Calculated properties

Calculations on GaAl2P3 (P3m1) (+0.8% uniaxial strain along [0001]) with MACE-MPA-0 (machine-learned potential) yield a V/N of 20.9 Å³/atom. Calculations on CuGe2Bi3 (Cc) (at 1 GPa) with DFT-PBEsol yield a V/N of 29.7 Å³/atom. With DFT-PBEsol, we obtain for BeSe$_2$ (No. 194) (pressure: 2 GPa) a V/N of 18.1 Å³/atom. Calculations on C$_5$H$_8$Se$_3$ (No. 15) with r²SCAN+D3(BJ) yield a V/N of 12.9 Å³/atom. With DFT-r2SCAN, we obtain for Ga5Al3Bi8 (Amm2) a V/N of 32.1 Å³/atom. Calculations on ordered AuAl$_{0.5}$Ga$_{0.5}$Se$_2$ (No. 23) with PET-MAD-S 1.6+D3(BJ) (machine-learned potential) yield a V/N of 24.0 Å³/atom. With SevenNet-l3i5 (machine-learned potential), we obtain for Hf$_4$WC$_2$N$_3$ (No. 107) a V/N of 11.7 Å³/atom. With DFT-r2SCAN, we obtain for Ir$_8$Co (No. 139) a V/N of 13.8 Å³/atom. Experimentally, YNbO4 (C2/c) has a volume of 12.36 Å³/atom (diffraction). With MACE-MPA-0 (machine-learned potential), we obtain for tetragonal YNbO4 (I41/a) a V/N of 13.0 Å³/atom. With DFT-PBEsol, we obtain for Mn2CoIn (F-43m) (remark: doubtful) a V/N of 13.2 Å³/atom. With DFT-PBEsol, we obtain for Cs2KYBr6 (I4/mmm) a V/N of 39.4 Å³/atom. Calculations on Fe3GaN (Cmcm) (+1.5% biaxial strain in the (001) plane) with DFT-PBEsol yield a V/N of 10.4 Å³/atom. With DFT-r2SCAN, we obtain for Ni$_5$Mn$_2$Sb (No. 139) a V/N of 12.2 Å³/atom. With DFT-HSE06, we obtain for KSc$_2$NbO$_6$ (No. 146) a V/N of 12.8 Å³/atom. Measurements on AlAsO4 (P3121) find a volume of 13.63 Å³/atom (293 K, diffraction). Calculations on AlAsO$_4$ (aluminium arsenate) (No. 20) with MS2 yield a V/N of 15.2 Å³/atom. Experimentally, CeN (Fm-3m) has a volume of 15.73 Å³/atom (diffraction). Calculations on NaCl-type cerium mononitride with DFT-PBEsol yield a V/N of 15.5 Å³/atom.